Simulation summary

[PBE] monoclinic ordered NiSi0.25Ge0.75 in #6, +0.5% axial strain in the [100] direction: density of states within about 0.2 eV of the Fermi energy = 0.290 states/eV per atom, elastic strain energy = 0.148 meV per atom, stress along the uniaxial loading direction (positive for tension) = 0.768 GPa
[PBEsol+D3] PbHg3SeTe3 in P4/mmm (remark: doubtful): density of states within about 0.2 eV of the Fermi energy = 0.465 states/eV per atom
[AM05] La2FeScO6 in P4/mmm, at 10 GPa: density of states within about 0.2 eV of the Fermi energy = 0.353 states/eV per atom, near-EF spin polarization = -76.66 %
[SCAN] HfMoSe3Te in P3m1: density of states within about 0.2 eV of the Fermi energy = 0.319 states/eV per atom
[LDA (VWN)] Au in Im-3m: density of states within about 0.2 eV of the Fermi energy = 0.295 states/eV per atom, ⟨vF⟩ = 13.65 10⁵ m/s
[PBEsol] tetragonal Ni2ThP2 in #129, (100) plane strained biaxially by +2.25%: density of states within about 0.2 eV of the Fermi energy = 0.450 states/eV per atom, elastic strain energy = 11.38 meV per atom, mean in-plane stress σ∥ (positive = tensile) = 5.345 GPa
[MS2] tetragonal Mn2LaSi2 in #139: density of states within about 0.2 eV of the Fermi energy = 0.568 states/eV per atom, near-EF spin polarization = -36.51 %, maximum site-projected spin moment = 2.146 Bohr magnetons; vs measured: ordered moment = 2.4 μB (for Mn, roughly, the total moment in a canted structure, at 2 K, by neutron diffraction)
[r2SCAN+rVV10] trigonal TaS2 in #164, with the lattice vectors of HfS2: density of states within about 0.2 eV of the Fermi energy = 0.767 states/eV per atom, ⟨vF⟩ = 3.961 10⁵ m/s
[WC] hexagonal NbZr2N3 in #174: density of states within about 0.2 eV of the Fermi energy = 0.639 states/eV per atom
[LDA] rhombohedral ordered HgS0.5Te0.5 in #160, +0.75% axial strain in the [11-20] direction: density of states within about 0.2 eV of the Fermi energy = 0.073 states/eV per atom, elastic strain energy = 0.156 meV per atom, stress along the uniaxial loading direction (positive for tension) = 0.303 GPa
[PBEsol] tetragonal Pd2BaCSe in #99, (100) plane strained biaxially by +1%: density of states within about 0.2 eV of the Fermi energy = 0.364 states/eV per atom, elastic strain energy = 0.992 meV per atom, mean in-plane stress σ∥ (positive = tensile) = 1.036 GPa
[SCAN] hexagonal VScPSb in #186, under 20 GPa (remark: doubtful): density of states within about 0.2 eV of the Fermi energy = 0.218 states/eV per atom
[PBEsol] trigonal AuLi2Mg3 in #164, (10-10) plane strained biaxially by +1.5%: density of states within about 0.2 eV of the Fermi energy = 0.342 states/eV per atom, elastic strain energy = 2.303 meV per atom, mean in-plane stress σ∥ (positive = tensile) = 1.441 GPa
[PBE] orthorhombic RuTiO4 in #65: density of states within about 0.2 eV of the Fermi energy = 0.553 states/eV per atom, near-EF spin polarization = -38.68 %, maximum site-projected spin moment = 0.768 Bohr magnetons
[PBEsol] tetragonal Mn2LaNaO6 in #123, +1.6% axial strain in the [110] direction (remark: not the ground state; doubtful): density of states within about 0.2 eV of the Fermi energy = 0.179 states/eV per atom, near-EF spin polarization = 98.96 %
[LDA] monoclinic Sn2AuCu3Ag2 in #6: density of states within about 0.2 eV of the Fermi energy = 0.268 states/eV per atom